formula  symmetry  system  lab value  theory  remark  result
CdI2-type hafnium(IV) sulfide  -  -  a = 3.625, c = 5.846 Å (CdI2 type), density = 6.03 g/cm³ (hexagonal, theoretical density)  PBE+D3(BJ)  -  lattice constant a 3.606 Å; lattice constant c 5.768 Å; density 6.203 g/cm³; mean distance to the nearest neighbour 2.541 Å; mean spacing of the layers 5.768 Å
wurtzite MgTe  P63mc  -  volume = 32.42 Å³/atom (diffraction)  MACE-MPA-0 (machine-learned potential)  -  volume 34.5 Å³/atom
ordered In<sub>0.5</sub>Al<sub>0.5</sub>N  Cm  -  In0.5Al0.5N (alloy, wurtzite, P63mc): optical gap = 2.56 eV (film, sputtered on sapphire, degenerate n-type 10^20-10^21 cm-3, Burstein-Moss shifted)  WC  -  calculated band gap 1.05 eV
β-trigermanium tetranitride  -  neutral nitrogen vacancy (site 1 of 2), 28-atom cell  -  HSE03  doubtful  net spin moment of the cell 0.006 μB; largest spin moment on one atom 0.001 μB
ordered Ga<sub>0.75</sub>Al<sub>0.25</sub>P  P3m1  silicon incorporated on the gallium sublattice (site 2 of 3), 8.33% Si  -  HSE  doubtful  net spin moment of the cell 0.500 μB; largest spin moment on one atom 0.028 μB
Al<sub>2</sub>In<sub>4</sub>P<sub>3</sub>As<sub>3</sub>  Cm  -  -  r²SCAN  -  density 4.575 g/cm³; mean distance to the nearest neighbour 2.481 Å; lattice constant a 21.53 Å; lattice constant b 4.141 Å; lattice constant c 7.178 Å; β of the conventional cell 109.5 °
ScGe2SbTe5  P3m1  neutral Te vacancy (next to 3 Sc), 36-atom cell, from the pure elements  -  r²SCAN+rVV10  -  formation energy 3.49 eV
caesium triiodide (CsI<sub>3</sub>)  Pnma  (001) facet, 10.1 Å film  -  r²SCAN  -  surface energy 0.09 J/m2
titanium monoaluminide (TiAl)  P-6m2  -  -  GGA-PBEsol  -  density of states within about 0.2 eV of the Fermi level 1.282 states/eV per atom; mean Fermi velocity 2.913 10⁵ m/s
GeSi3  P3m1  neutral Ge vacancy (next to 1 Ge and 3 Si), 36-atom cell  -  GGA-PBE  -  mean outward shift of the defect site's first shell of neighbours -0.445 Å; largest shift of a host atom 0.551 Å
ordered MoS<sub>0.75</sub>Se<sub>1.25</sub>  Pm  -  -  GLLB-SC  -  mean electron effective mass 0.61 m_e
PdZnAl4  I422  (100) surface, 6.2 Å film  -  GGA-PBE  -  mean distance to the nearest neighbour 2.554 Å; distance between the film's outermost nuclei 4.780 Å; shortest distance between two atoms 2.546 Å